Calculated properties

With r²SCAN+D3(BJ)-ATM, we obtain for RbAgAu2Se2 in C2/m, monoclinic a heat of formation of -0.49 eV atom⁻¹.
With BLYP, we obtain for NaLu2NbO6 in R3 a heat of formation of -3.28 eV atom⁻¹.
Calculations on CdZn2Se2Te in P3m1 with HSE06 hybrid DFT yield a V/N of 26.9 A^3/atom.
Calculations on ScGa2 in P6/mmm with DFT (PBEsol) yield a mean density of states in a window of roughly ±0.2 eV centred on EF of 0.385 states/eV per atom and an average Fermi velocity of 5.687 10⁵ m/s.
Calculations on Sc3Ti3In2 in Amm2, orthorhombic with r2SCAN meta-GGA yield a theoretical band gap of 0.00 eV.
Calculations on AgInSTe in I212121, orthorhombic with evGW0@r²SCAN yield a theoretical band gap of 1.16 eV.
Calculations on CsBeBrCl2 in Cc, monoclinic (+2.4% uniaxial strain along [100]) with DFT (PBEsol) yield a total (electronic + ionic) dielectric constant of 5.4.
Calculations on InGaAlAs3 in P63mc, hexagonal with DFT (PBEsol) yield an elastic modulus C44 of 27.07 GPa, a VRH Poisson's ratio of 0.277, an empirically predicted hardness HV of 5.095 GPa, a longitudinal sound velocity vl (polycrystalline) of 4.709 km/s, an isotropic aggregate VS of 2.616 km/s and a θD from elastic constants of 298.7 K.
With HISS, we obtain for orthorhombic WP a V/N of 14.2 A^3/atom. In experiments on WP (Pnma), the volume is 14.39 Å³/atom (diffraction).
Calculations on TaNb2Si2C5 in P3m1, trigonal with HSEsol (remark: without LO-TO splitting) yield a highest-frequency Γ mode without LO–TO splitting of 828 1/cm.
With DFT (PBEsol), we obtain for BeMgCd2Te4 in P-42m a mean electronic dielectric constant ε∞ of 7.681, a zero-frequency electronic refractive index (directional average) of 2.772 and an optical birefringence (extraordinary minus ordinary) of 0.021.
With r2SCAN meta-GGA, we obtain for Ruddlesden-Popper Sr2MnO4 (-1.2% biaxial strain in the (100) plane) (remark: not the ground state) a lowest Γ-point phonon frequency excluding acoustic modes (imaginary reported as negative) of 135.4 1/cm.